According to PBEsol, HTiS2 (Cmcm) has a formation energy per atom of -1.0 eV/atom.
According to rSCAN, BaCaHf2O6 (Pmm2, orthorhombic) (remark: doubtful: it includes the strain energy of another functional's geometry) has a formation energy per atom of -3.6 eV/atom.
According to r2SCAN, MgZnO2 (P3m1, trigonal) has a formation energy per atom of -2.2 eV/atom.
At the LDA+SOC level, WNbSe2Te2 (P3m1, trigonal) (remark: doubtful: it includes the strain energy of another functional's geometry) shows a formation energy per atom of -0.5 eV/atom.
According to PBE, SrSnO3 (Imma, orthorhombic) has a formation energy per atom of -2.2 eV/atom.
According to PBEsol, half-Heusler VFeSb has a formation energy per atom of -0.2 eV/atom.
At the PBE level, NdLu2CrSe6 (P21/m) shows a formation energy per atom of -1.8 eV/atom.
At the PBEsol level, AgCu2Sn (P3m1, trigonal) shows a formation energy per atom of 0.2 eV/atom.
According to PBE, Mn2PtNi5 (P4/mmm) (remark: doubtful: it includes the strain energy of another functional's geometry) has a formation energy per atom of -0.2 eV/atom.
According to PBE, Hf3Nb3Al2C4 (P3m1, trigonal) (remark: doubtful: it includes the strain energy of another functional's geometry) has a formation energy per atom of -0.7 eV/atom.
According to r2SCAN+rVV10, Cd2Sb2O5 (P-3m1, trigonal) (remark: doubtful: it includes the strain energy of another functional's geometry) has a formation energy per atom of -1.1 eV/atom.
According to optB88-vdW, WP (P-6m2, hexagonal) has a formation energy per atom of -0.4 eV/atom.
According to SCAN, PdPt3 (P4/mmm, tetragonal) (remark: doubtful: it includes the strain energy of another functional's geometry) has a formation energy per atom of 0.0 eV/atom.
At the vdW-DF-cx level, LiVS2 (C2/m, monoclinic) (remark: doubtful: it includes the strain energy of another functional's geometry) shows a formation energy per atom of -1.4 eV/atom.
According to PBEsol, HgCdSSe (Pmm2) has a formation energy per atom of -0.4 eV/atom.
At the PBE level, Al4As3Sb (Pmm2, orthorhombic) shows a formation energy per atom of -0.4 eV/atom.
According to PBE, Zr3WGe3Si5 (P2) has a formation energy per atom of -0.4 eV/atom.
According to PBE, C40 WSi2 has a formation energy per atom of -0.3 eV/atom. Experimentally, WSi2 (I4/mmm) has a formation enthalpy of -94.1 kJ/mol, or -0.325 eV/atom (298 K).
At the PET-OMat-S (machine-learned potential) level, Pb4ZnS4Se (Cm, monoclinic) shows a formation energy per atom of -0.5 eV/atom.
According to r2SCAN+rVV10, CdZnSSe (P3m1) (remark: doubtful: it includes the strain energy of another functional's geometry) has a formation energy per atom of -0.8 eV/atom.
According to BLYP, YTaO4 (P-4m2, tetragonal) (remark: doubtful: it includes the strain energy of another functional's geometry) has a formation energy per atom of -3.2 eV/atom. Experimentally, YTaO4 (M' monoclinic, P2/c) has a formation enthalpy of -3.571 eV/atom (powder, 298 K, oxide melt solution calorimetry with literature oxide enthalpies).
At the PBEsol level, V2NPO (P2/m, monoclinic) shows a formation energy per atom of -1.1 eV/atom.
At the PET-OMat-S (machine-learned potential) level, AgCu2Co2 (R3m, rhombohedral) shows a formation energy per atom of 0.3 eV/atom.
According to PBEsol, Mg4HfSiO8 (C2/m, monoclinic) (remark: doubtful: it includes the strain energy of another functional's geometry) has a formation energy per atom of -2.9 eV/atom.